Simulation summary

Within PBE+D3(BJ), SbVSe₄ in P6̄m2, no. 187 (ferromagnetically ordered) is found to have a formation energy of -0.26 eV per atom.
Within DFT (PBEsol), GaIn₅P₆ in P3m1, no. 156 (uniaxial [0001] strain of -0.75%) is found to have a volume of 24.4 Å³ per atom.
NiCoSe₂ in P3̄m1, no. 164 was studied in DFT (PBEsol), where its density equals 7.957 g/cm³, its mean distance to the nearest neighbour equals 2.427 Å, its lattice constant a equals 3.613 Å, its lattice constant c equals 5.086 Å and its mean distance from the Co site to its 8 nearest neighbours equals 2.444 Å.
Within DFT (PBE), Sn₈Mn₃Er₄ in Pmm2, no. 25 is found to have a formation energy of -0.21 eV per atom.
Within DFT (LDA), MoNbSe₂S₂ in P6̄m2, no. 187 is found to have a formation energy of -0.97 eV per atom.
LaTeCl in P4/nmm, no. 129 (uniaxial [110] strain of -3.6%) was studied in PBEsol+D3, where its energy relative to the unstrained cell equals 13.28 meV/atom and its uniaxial stress, positive in tension equals -4.504 GPa.
Measurements on RuAl (Pm-3m) at ambient pressure find a volume of 13.39 Å³/atom (diffraction). B2 ruthenium aluminide in Pm3̄m, no. 221 (pressure: 6 GPa) was studied in DFT (PBE), where its volume equals 13.2 Å³ per atom.
PbGe₃Si₂N₈ in Pm, no. 6 (uniaxial [010] strain of -3.6%) was studied in PBE0@PBE, where its computed smallest direct gap equals 2.966 eV.